[r2SCAN meta-GGA] Ag2MnGaO4 (space group C2/m, no. 12): volume = 12.1 A^3/atom
[HSE06 hybrid DFT] Mg2AsN3 (space group Cmc2_1, no. 36): volume = 12.0 A^3/atom
[r2SCAN+rVV10] AgGaSnSe4 (space group I-4): volume = 26.5 A^3/atom
[DFT (PBE)] Ti3TaRe2Pd2 (space group P4/nmm, no. 129): volume = 15.8 A^3/atom
[r2SCAN meta-GGA] CeCo2P2 (space group I4/mmm, no. 139): volume = 14.3 A^3/atom
[r2SCAN+U] Co3FeO4 (space group I222, no. 23): volume = 12.0 A^3/atom
[r2SCAN+rVV10] thallium(I) fluoride (TlF) (space group P4/nmm, no. 129): volume = 20.3 A^3/atom [observed: volume 21.91 Å³/atom (diffraction)]
[DFT (PBE)] ordered Cs0.5Rb0.5Au (space group I-42d, no. 122): volume = 66.1 A^3/atom
[DFT (PBE)] NbFeAs (space group Pnma, no. 62): volume = 14.1 A^3/atom
[DFT (PBE)] MnCoP (space group P-62m, no. 189): volume = 11.3 A^3/atom [observed: MnCoP (Pnma): volume 11.63 Å³/atom (diffraction)]
[r2SCAN meta-GGA] LaNi2ZnSi (space group I4mm, no. 107): volume = 16.9 A^3/atom
[r2SCAN+U] DyYFe2O6 (space group Pmc21): volume = 11.3 A^3/atom
[r2SCAN meta-GGA] LaAuZn (space group P6_3/mmc, no. 194): volume = 23.3 A^3/atom
[r2SCANh] lonsdaleite (carbon): volume = 5.6 A^3/atom [observed: volume 5.56 Å³/atom (diffraction)]
[r2SCAN meta-GGA] TiBe2C2 (space group P-3m1, no. 164): volume = 8.1 A^3/atom
[r2SCAN meta-GGA] PdTiF6 (space group P312, no. 149): volume = 13.0 A^3/atom
[r2SCAN meta-GGA] CaHgSn (space group P6_3mc, no. 186): volume = 26.3 A^3/atom
[r2SCAN meta-GGA] SrPa2O6 (space group Cmmm, no. 65): volume = 13.5 A^3/atom
[r2SCAN+rVV10] KAgFeTe2 (space group I-4m2, no. 119): volume = 28.4 A^3/atom
[r2SCAN meta-GGA] SrMgVN3 (space group P2_1/c, no. 14): volume = 14.3 A^3/atom
[DFT (PBE)] CsBrO3 (space group R3m): volume = 22.3 A^3/atom
[r2SCAN meta-GGA] Li2ZnSnS4 (space group Pc, no. 7): volume = 21.4 A^3/atom
[r2SCAN meta-GGA] EuYAl2O6 (space group Pmn2_1, no. 31): volume = 10.3 A^3/atom
[r2SCAN meta-GGA] LaEuO2I2 (space group Pmma, no. 51): volume = 26.7 A^3/atom